Q: What does hybrid DFT (HSE06) give for Ga2PSb [I-42d]?
A: The ΔEf is -0.3 eV/atom.

Task: estimate the DFT (PBEsol) result for cubic Mn₇CrCo₄Ge₄ [P-43m, cubic] (remark: doubtful).
Answer: ΔEf -0.2 eV/atom

Q: What does DFT (r2SCAN) give for tetragonal V₅CrPd₂ [P-4m2, tetragonal] (remark: doubtful)?
A: The ΔEf is -0.1 eV/atom.

Task: estimate the DFT (PBEsol) result for orthorhombic Si₂GeSn [Fmm2, orthorhombic].
Answer: ΔEf 0.2 eV/atom

Q: What does DFT-LDA give for alpha-Mg₂C₃ (remark: doubtful: it includes the strain energy of another functional's geometry)?
A: The ΔEf is 0.2 eV/atom.
Measurements on it find a formation enthalpy of 79.5 kJ/mol, or 0.1648 eV/atom (quoted from the NIST-JANAF tables).

Q: What does PET-OMat-S (machine-learned potential) give for Ag6NiRh2Au3 [Cmmm]?
A: The ΔEf is 0.1 eV/atom.

Q: What does DFT (PBEsol) give for tetragonal Mg₂Sc₂RhAg₃ [I4/mmm, tetragonal]?
A: The ΔEf is -0.4 eV/atom.

Q: What does hybrid DFT (HSE06) give for orthorhombic SrAl₄Ga₂ [Pmm2, orthorhombic] (remark: doubtful: it includes the strain energy of another functional's geometry)?
A: The ΔEf is -0.2 eV/atom.

Q: What does MACE-MPA-0+D3(BJ) (machine-learned potential) give for triclinic H₄AlInCl₁₀ [P1, triclinic]?
A: The ΔEf is -1.1 eV/atom.

Task: estimate the DFT (PBEsol) result for hexagonal Nb₆CuAsP [P-6, hexagonal].
Answer: ΔEf -0.4 eV/atom

Task: estimate the DFT (r2SCAN) result for rhombohedral Sn₂Si₄CGe₅ [R3, rhombohedral].
Answer: ΔEf 0.2 eV/atom

Q: What does hybrid DFT (HSE06) give for Zn2In2O5 [R3m]?
A: The ΔEf is -1.5 eV/atom.

Task: estimate the DFT-LDA result for tetragonal Y₄InS₃ [I4/mmm, tetragonal].
Answer: ΔEf -1.8 eV/atom

Q: What does DFT (r2SCAN) give for rhombohedral Cu₃TaSSe₃ [R3m, rhombohedral]?
A: The ΔEf is -0.6 eV/atom.

Q: What does DFT-LDA give for monoclinic Sr₆Te₅Se [C2/m, monoclinic] (remark: doubtful: it includes the strain energy of another functional's geometry)?
A: The ΔEf is -1.9 eV/atom.

Q: What does SevenNet-l3i5 (machine-learned potential) give for rhombohedral CsRbO [R3m, rhombohedral]?
A: The ΔEf is -1.0 eV/atom.

Q: What does PET-MAD-S 1.6 (machine-learned potential) give for Pd5Au3 [Cmmm]?
A: The ΔEf is -0.1 eV/atom.

Task: estimate the PET-OMat-S (machine-learned potential) result for tetragonal ZrIr₂Ni [P4/mmm, tetragonal].
Answer: ΔEf -0.6 eV/atom

Q: What does DFT (PBEsol) give for monoclinic AgCu₃Au₄Sn₄ [C2/m, monoclinic]?
A: The ΔEf is -0.1 eV/atom.

Task: estimate the BEEF-vdW result for AgAuO2 [P21/m] (remark: doubtful: it includes the strain energy of another functional's geometry).
Answer: ΔEf 0.0 eV/atom

Q: What does r2SCAN+rVV10 give for rhombohedral Co₃Ni [R-3m, rhombohedral] (remark: doubtful: it includes the strain energy of another functional's geometry)?
A: The ΔEf is 0.0 eV/atom.

Q: What does rev-vdW-DF2 give for Mg4AlGa3Te4Se6 [Cm]?
A: The ΔEf is -0.7 eV/atom.

Task: estimate the DFT (r2SCAN) result for tetragonal NiCu₄Ag₂Zn [P4/mmm, tetragonal].
Answer: ΔEf 0.1 eV/atom

Q: What does DFT (PBEsol) give for monoclinic SnGeSiC₇ [Cm, monoclinic]?
A: The ΔEf is 0.7 eV/atom.